Computed values

lithium niobite (LiNbO₂), under biaxial strain of -0.5% in the (0001) plane by DFT-PBE => min. optical phonon freq. at Γ (imag. as negative) 66.03 1/cm, ε_∞ (isotropic average) 8.559, directionally averaged long-wavelength refractive index 2.926
EuGe2-type BaSi₂, [112̄0]–[0001] shear strain: +3% by PBE+D3 => min. optical phonon freq. at Γ (imag. as negative) 126.8 1/cm
ordered Ta₀.₅Nb₀.₅Co₃ in P4/mmm by SevenNet-l3i5 (machine-learned potential) => min. optical phonon freq. at Γ (imag. as negative) 100.4 1/cm
YInAlN₃ in C2/m by PET-OMat-S+D3(BJ) (machine-learned potential) => min. optical phonon freq. at Γ (imag. as negative) 108.0 1/cm
MgReSbBi in I4/mmm by MACE-MPA-0 (machine-learned potential) => min. optical phonon freq. at Γ (imag. as negative) -95.32 1/cm
TiMo₃C₄ in C2/m by PET-OMAD-S (machine-learned potential) => min. optical phonon freq. at Γ (imag. as negative) -85.45 1/cm
cuprite (Cu₂O), under biaxial strain of -1.2% in the (001) plane by DFT-PBEsol => min. optical phonon freq. at Γ (imag. as negative) 65.68 1/cm
Zr₂As₃PS₁₂ in Pm, [001]–[010] shear strain: +1.5% by r2SCAN+D3(BJ) => min. optical phonon freq. at Γ (imag. as negative) 51.14 1/cm, ε_∞ (isotropic average) 6.275, directionally averaged long-wavelength refractive index 2.505
CoAgAl2 in P4/mmm by SevenNet-l3i5 (machine-learned potential) => min. optical phonon freq. at Γ (imag. as negative) 55.59 1/cm
NiWSi₄ in F222 by PET-OMat-S (machine-learned potential) => min. optical phonon freq. at Γ (imag. as negative) -123.0 1/cm
CsLiO in P6₃/mmc by MACE-MPA-0 (machine-learned potential) => min. optical phonon freq. at Γ (imag. as negative) 32.86 1/cm
SnSSe in P3̄m1, under biaxial strain of +1% in the (0001) plane by PET-MAD-S 1.6+D3(BJ) (machine-learned potential) => min. optical phonon freq. at Γ (imag. as negative) 26.31 1/cm
wurtzite SiC, uniaxial [11̄00] strain of -3%, laterally clamped by DFT-PBE => min. optical phonon freq. at Γ (imag. as negative) 253.8 1/cm, ε_∞ (isotropic average) 7.029 [observed: unstrained SiC (P63mc): electronic permittivity = 6.84 (along c, long-wavelength limit of Cauchy fit to measured indices)]
CdZnTe2 in P-4m2 by DFT (LDA) => min. optical phonon freq. at Γ (imag. as negative) 35.62 1/cm
RuCoNiAl₃ in P4mm by MACE-MPA-0 (machine-learned potential) => min. optical phonon freq. at Γ (imag. as negative) 123.4 1/cm
EuGe2-type CaSi2 in P-3m1, -2.25% biaxial strain in the (11-20) plane, other dimensions held by MACE-MPA-0 (machine-learned potential) => min. optical phonon freq. at Γ (imag. as negative) 190.8 1/cm
RuSi₂ in Fm3̄m by SevenNet-0 (machine-learned potential) => min. optical phonon freq. at Γ (imag. as negative) 161.7 1/cm
BaSb₂O₆ in P3̄1m by DFT-PBE => min. optical phonon freq. at Γ (imag. as negative) 86.93 1/cm, ε_∞ (isotropic average) 3.463, directionally averaged long-wavelength refractive index 1.861
Si₂CSn in Pmm2 by PET-OMAD-S (machine-learned potential) => min. optical phonon freq. at Γ (imag. as negative) 127.4 1/cm
NiBr₂ in R3̄m, under biaxial strain of +2.4% in the (0001) plane by CHGNet 0.3.0+D3(BJ) (machine-learned potential) => min. optical phonon freq. at Γ (imag. as negative) 50.82 1/cm
SnBi in I4̄m2, +3.6% biaxial (100) strain at constant perpendicular cell length by DFT-PBEsol => min. optical phonon freq. at Γ (imag. as negative) 37.56 1/cm
ordered Si₀.₅Ge₀.₅ in P2₁/m, under biaxial strain of +1.2% in the (001) plane by DFT-PBE => min. optical phonon freq. at Γ (imag. as negative) 81.27 1/cm
ordered GeS₀.₇₅Te₀.₂₅ in R3̄m by DFT-PBEsol => min. optical phonon freq. at Γ (imag. as negative) -106.4 1/cm
ordered GeZr₀.₅Ti₀.₅O₃ in I4mm by DFT-PBE => min. optical phonon freq. at Γ (imag. as negative) -175.0 1/cm, ε_∞ (isotropic average) 5.593, directionally averaged long-wavelength refractive index 2.365, n_e − n_o -0.046